Q: What does DFT-r2SCAN give for Ta₂TiNi₃Al₁₈ intermetallic (space group C2)?
A: The heat of formation is -0.28 eV atom⁻¹.

Q: What does DFT-PBEsol give for Cr₅Mn intermetallic (space group C2/m)?
A: The heat of formation is 0.01 eV atom⁻¹.

When YOCl (P4/nmm) is measured, the formation enthalpy is -1005 kJ/mol (powder, 298 K, solution calorimetry in 4 N HCl).
Task: estimate the LAK result for matlockite-type yttrium oxide chloride (remark: doubtful: it includes the strain energy of another functional's geometry).
Answer: heat of formation -3.48 eV atom⁻¹

Q: What does TPSS give for Yb₄Ni₈Sn₃Pb intermetallic (space group P4/mmm) (remark: doubtful: it includes the strain energy of another functional's geometry)?
A: The heat of formation is -0.20 eV atom⁻¹.

Task: estimate the DFT-HSE06 result for Hf3Ti4N7 (space group I4mm).
Answer: heat of formation -1.77 eV atom⁻¹

Q: What does DFT-PBEsol give for LaPdAuGe2 (space group P4/nmm)?
A: The heat of formation is -0.81 eV atom⁻¹.

Q: What does vdW-DF-cx give for the iron germanide Fe₅Ge (space group P-3m1) (remark: doubtful: it includes the strain energy of another functional's geometry)?
A: The heat of formation is -0.06 eV atom⁻¹.

Q: What does SOGGA give for MnFe₂Co₃ intermetallic (space group Cmmm) (remark: doubtful: it includes the strain energy of another functional's geometry)?
A: The heat of formation is 0.07 eV atom⁻¹.